Simulation summary

Ba1 C1 F2 O3 Zn1 (space group P6_3/m, No. 176), under biaxial strain of +1.5% in the (10-10) plane
functional: GGA-PBEsol
volume: 12.6 Å^3/atom
observed: unstrained Ba1 C1 F2 O3 Zn1 (P63/m): volume = 12.56 Å³/atom (diffraction)

Ag1 Au1 Sb2 (space group Cmmm, No. 65), P = 1.5 GPa
functional: DFT-LDA
volume: 21.2 Å^3/atom

In1 O4 Sb3 Se2 (space group Amm2, No. 38)
functional: GGA-PBEsol
volume: 16.6 Å^3/atom

Au2 Sc1 (space group Fd-3m, No. 227)
functional: GGA-PBE
volume: 19.8 Å^3/atom

ilmenite-type magnesium metagermanate
functional: GGA-PBE
volume: 10.3 Å^3/atom
observed: volume = 9.67 Å³/atom (diffraction)

Hf1 Si1 Ta1 (space group Pnma, No. 62)
functional: PET-OMat-S (machine-learned potential)
volume: 17.7 Å^3/atom

InCu7O4 (space group C2/m)
functional: GGA-PBE
volume: 14.7 Å^3/atom

O6 Ru1 Sr2 Ti1 (space group P4/mmm, No. 123)
functional: GGA-PBE
volume: 12.4 Å^3/atom

ordered CdS0.5Se0.5 (space group P3m1, No. 156), uniaxial strain ε = +1.5% along [0001]
functional: MACE-MPA-0+D3(BJ) (machine-learned potential)
volume: 27.2 Å^3/atom

ordered TiTaSi1.5Ge0.5 (space group Pmm2, No. 25)
functional: MACE-MPA-0 (machine-learned potential)
volume: 15.9 Å^3/atom

O5 Sn1 W1 (space group Pm, No. 6), uniaxial strain ε = -2.4% along [001]
functional: SevenNet-l3i5 (machine-learned potential)
volume: 14.1 Å^3/atom

B4 zinc(II) oxide, uniaxial strain ε = -0.8% along [1-100]
functional: Tersoff (force field)
volume: 11.8 Å^3/atom
observed: unstrained ZnO (P63mc): volume = 11.80 Å³/atom (diffraction)

As1 In1 P1 Sb1 (space group Pmm2, No. 25)
functional: GGA-PBEsol
remark: doubtful: it relaxed to a cell whose proportions differ from the given one's by over 8%
volume: 22.2 Å^3/atom

L21 LaCu2In
functional: WC
volume: 19.3 Å^3/atom
observed: volume = 20.14 Å³/atom (diffraction)

Ba2 O9 Pb1 Zr3 (space group P4/mmm, No. 123), P = 2.5 GPa
functional: PET-MAD-S 1.6 (machine-learned potential)
volume: 14.5 Å^3/atom

Ga-III (space group I4/mmm)
functional: PET-OMat-S (machine-learned potential)
volume: 18.9 Å^3/atom
observed: Ga (Cmcm): volume = 18.68 Å³/atom (257 K, diffraction)